InGaSSe (space group P3m1) / DFT-LDA / calculated minimum direct band gap 0.566 eV
orthorhombic NiPdGe$_2$ (space group Pmn2$_1$) / SevenNet-l3i5 (machine-learned potential) / volume 15.1 Å³/atom
rhombohedral Sn$_2$ZnCuO$_6$ (space group R3), at a pressure of 8 GPa / MACE-MPA-0 (machine-learned potential) / volume 11.3 Å³/atom
tetragonal ReCaBa$_2$S$_6$ (space group I4/m), under uniaxial strain of -1% in the [001] direction / GGA-PBEsol / average DOS within approximately ±0.2 eV of the Fermi level 0.486 states/eV per atom / ΔE vs. the undeformed cell 0.566 meV atom⁻¹ / uniaxial stress (+ tensile, − compressive) -0.780 GPa
tetragonal GaInN$_2$ (space group P$\bar{4}$m2), shear strain of +5.4% between the [110] and [001] directions / HSE06@PBE / calculated minimum direct band gap 1.264 eV; vs measured: In0.5Ga0.5N (alloy, wurtzite, P63mc): band gap 1.75 eV (film, 295 K, optical absorption)
tetragonal SnZr$_3$Ba$_4$O$_{12}$ (space group P4/mmm), +2% equibiaxial strain in (001) / GGA-PBEsol / volume 14.9 Å³/atom
cubic ZrHf (space group Pm$\bar{3}$m) / PET-OMat-S (machine-learned potential) / ΔE relative to P$\bar{6}$m2 144.3 meV atom⁻¹
cubic SrSnO3 (space group Pm-3m) / DFT-LDA / calculated band-gap energy 1.19 eV; vs measured: SrSnO3 (Pnma): optical gap 3.88 eV (298 K, direct allowed transition, undoped, UV-visible absorption)